{"compound": "La4Ge3S12", "space_group": "R3c, rhombohedral", "method": "r²SCAN+rVV10 with independent particles and HSE06's gap, where absorption reaches 1 per μm", "remark": "by direct transitions alone, 0.13 eV above the indirect gap", "absorption onset (α = 1 μm⁻¹) [eV]": 3.14}
{"compound": "Bi2OS2", "space_group": "P4/nmm", "method": "r²SCAN+rVV10", "magnetic moment [μB/atom]": 0.00}
{"compound": "CsSn2F5", "space_group": "Fmm2", "method": "r²SCAN+rVV10", "mass per unit volume [g/cc]": 4.96, "E_compound − E_competing phases [meV atom⁻¹]": 33, "energy of cohesion [eV atom⁻¹]": 4.13}
{"compound": "BiP3O9", "space_group": "P21/c, monoclinic", "method": "DFT-r2SCAN", "static k value": 10.6}
{"compound": "FeCr2Se4", "space_group": "C2/m, monoclinic", "method": "DFT-r2SCAN", "effective mass of electrons [m_0]": 10.90}
{"compound": "RbBaLaTi3O9", "space_group": "Cm, monoclinic", "system": "gap: HSE06, wavelength: 1550, thickness: 500", "method": "r²SCAN with independent particles and HSE06's gap, at long wavelengths", "index of refraction n(λ → ∞) at the independent-particle level": 2.22, "static birefringence Δn (IPA)": 0.053}
{"compound": "TlScSe2", "space_group": "P-3m1", "method": "DFT-HSE06", "theoretical band-gap energy [eV]": 0.35}
{"compound": "PdGeS", "space_group": "Pca21, orthorhombic", "method": "DFT-r2SCAN", "remark": "without LO-TO splitting", "highest optical phonon frequency at Γ [cm^-1]": 353}
{"compound": "NaNbOF4", "space_group": "Cc", "method": "r²SCAN+rVV10", "theoretical band-gap energy [eV]": 4.98}
{"compound": "ZnBr2", "space_group": "P3121, trigonal", "system": "temperature: 300", "method": "DFT-r2SCAN", "4-phonon to total scattering rate ratio for heat-carrying modes (phonon BTE, r2SCAN, 300 K) [%]": 46, "κ-weighted median phonon MFP (r2SCAN, BTE, 300 K) [nm]": 2.3}
{"compound": "AcRu2In2B", "space_group": "P4/mmm, tetragonal", "method": "DFT-r2SCAN", "formation energy per atom [eV atom⁻¹]": -0.42}
{"compound": "ZrV2O6F2", "space_group": "P-3m1, trigonal", "method": "DFT-HSE06", "theoretical direct gap Eg^dir [eV]": 4.16}
{"compound": "VBO4", "space_group": "I-4, tetragonal", "method": "DFT-r2SCAN", "static k value": 7.4}
{"compound": "BaTc4P2", "space_group": "Cmmm, orthorhombic", "method": "DFT-r2SCAN", "formation energy per atom [eV atom⁻¹]": -0.61}
{"compound": "ZrTiGe", "space_group": "P4/nmm, tetragonal", "method": "DFT-r2SCAN", "site magnetic moment (max.) [μB]": 0.71, "μ_0M_s [T]": 0.00, "unsigned degree of spin polarisation at EF [%]": 0.0, "energy change from FM to the most stable non-FM ordering [meV per magnetic atom]": -5.8}
{"compound": "ZrPtSn", "space_group": "F-43m", "system": "temperature: 300", "method": "Boltzmann equation in r²SCAN", "directionally averaged lattice contribution to the thermal conductivity at 300 K (DFT, r2SCAN) [W/m-K]": 16.5}
{"compound": "ThHg6", "space_group": "P4/mmm", "method": "DFT-r2SCAN", "mass per unit volume [g/cc]": 13.22, "E_compound − E_competing phases [meV atom⁻¹]": 13, "energy of cohesion [eV atom⁻¹]": 1.41, "density of states at the Fermi energy [per eV per atom]": 0.44}
{"compound": "TlGaS2", "space_group": "I4/mcm, tetragonal", "method": "DFT-HSE06", "magnetic moment [μB/atom]": 0.00}
{"compound": "NaLu2CuO4", "space_group": "P-3m1, trigonal", "method": "DFT-r2SCAN", "formation energy per atom [eV atom⁻¹]": -2.81}
{"compound": "KInBr2", "space_group": "P4/mmm", "method": "DFT-HSE06", "theoretical direct gap Eg^dir [eV]": 1.95}
{"compound": "RbK2Ba3P3", "space_group": "Amm2, orthorhombic", "method": "DFT-HSE06", "theoretical band-gap energy [eV]": 1.27}
{"compound": "PbCl2-type BaBrCl", "method": "DFT-HSE06", "theoretical direct gap Eg^dir [eV]": 5.64}
{"compound": "LaRu2Ge2", "space_group": "I4/mmm", "system": "element: Ge", "method": "r²SCAN, harmonic", "minimum optical phonon frequency at q = 0 (r2SCAN, imaginary given as negative) [cm^-1]": 102, "r2SCAN wavenumber of the highest optical mode at Γ excluding the non-analytical term [cm^-1]": 284, "r2SCAN frequency of the softest cell-doubling mode (imaginary shown as negative) [cm^-1]": 76, "r2SCAN most negative phonon frequency (0 if no imaginary modes) [cm^-1]": 0, "upper limit of the r2SCAN phonon spectrum [cm^-1]": 284, "mean phonon wavenumber at the r²SCAN level [cm^-1]": 170}
{"compound": "Cd2Ge3O8", "space_group": "C2/m, monoclinic", "method": "DFT-HSE06", "theoretical direct gap Eg^dir [eV]": 3.68}
{"compound": "PbUO2F6", "space_group": "R-3", "method": "DFT-r2SCAN", "formation energy per atom [eV atom⁻¹]": -2.75}
{"compound": "Na3(N3)2F", "space_group": "P-3m1, trigonal", "method": "PBEsol, on the structure from HSE06, of the electrons alone, at long wavelengths", "PBEsol refractive index": 1.485, "PBEsol-calculated refractive-index anisotropy Δn": 0.295}
{"compound": "Ac3As", "space_group": "P-6m2", "method": "DFT-r2SCAN", "mass per unit volume [g/cc]": 7.54, "E_compound − E_competing phases [meV atom⁻¹]": 214, "energy of cohesion [eV atom⁻¹]": 4.05, "density of states at the Fermi energy [per eV per atom]": 0.68}
{"compound": "BaB2S4", "space_group": "Cccm", "system": "temperature: 300", "method": "Boltzmann equation in PET-MAD, on a structure that the potential relaxed and DFT didn't", "direction-averaged lattice thermal conductivity at 300 K from the phonon BTE with a machine-learning interatomic potential [W/m-K]": 7.59, "largest eigenvalue of the κl tensor at 300 K (MLIP + BTE) [W/m-K]": 16.82, "lattice contribution to the thermal conductivity at 300 K, minimized over direction (Boltzmann equation, ML interatomic potential) [W/m-K]": 2.88, "max-to-min anisotropy ratio of the phonon thermal conductivity at 300 K from BTE calculations with a machine-learned force field": 5.84, "orientation-averaged phonon thermal conductivity at 300 K excluding phonon-isotope scattering (BTE with MLIP force constants) [W/m-K]": 7.86, "mode-averaged relative phonon linewidth ⟨Γ/ω⟩ (MLFF + BTE, 300 K) [%]": 1.6}
{"compound": "CaMg3Pd2", "space_group": "P6/mmm, hexagonal", "system": "wavelength: 532, thickness: 10", "method": "DFT-PBEsol", "CIELAB yellow-blue coordinate b*": 23, "metric chroma (C*)": 23, "solar absorptance of a flat surface [%]": 26, "visible light transmission (VLT) at 10 nm film thickness [%]": 57, "spectral width of the hyperbolic region [eV]": 0.00, "reflectivity difference ΔR between polarisations at λ = 532 nm [points]": 25}
{"compound": "LiInW2O8", "space_group": "C2/c, monoclinic", "method": "DFT-r2SCAN", "high-frequency relative permittivity": 4.36, "frequency of the lowest Γ-point optical mode [cm^-1]": 72, "top of the phonon spectrum at Γ with the LO–TO correction applied [cm^-1]": 930, "average frequency of the IR-active modes [cm^-1]": 241}
{"compound": "FrMgF3", "space_group": "Pm-3m, cubic", "method": "DFT-HSE06", "theoretical direct gap Eg^dir [eV]": 7.93}
{"compound": "Na2SO4", "space_group": "C2, monoclinic", "method": "DFT-HSE06", "atomic volume [Å³ per atom]": 14.0, "experiment": "Na2SO4 (Cmcm): volume 12.57 Å³/atom (diffraction)"}